antiperovskite Mn4N (Pm-3m) | r2SCAN meta-GGA | mean atomic volume 12.7 A^3/atom [experiment: volume 11.57 Å³/atom (diffraction)]